Computed values

* Pd12V2TiTa [#139]: DFT-LDA (remark: doubtful: the average over energy may be far from the value at the Fermi level itself, and can even change the other way) electron spin polarization in an energy window around E_F 72.01 %
* SrMn3O4 [P4/mmm], on the lattice of SrCu3O4: GGA-PBEsol (remark: doubtful) electron spin polarization in an energy window around E_F -47.53 %
* pyrochlore V2Lu2O7 [#227], at 4 GPa: GGA-PBEsol electron spin polarization in an energy window around E_F 97.57 %, largest local magnetic moment (spin contribution) 0.996 μ_B [experiment: V2Lu2O7 (Fd-3m) at ambient pressure: ordered moment 0.95 μB (powder, for V, 5 K, SQUID saturation moment per V)]
* Co2Cr [#62], on the lattice of CrRh2: TM (remark: doubtful) electron spin polarization in an energy window around E_F -45.41 %, largest local magnetic moment (spin contribution) 2.555 μ_B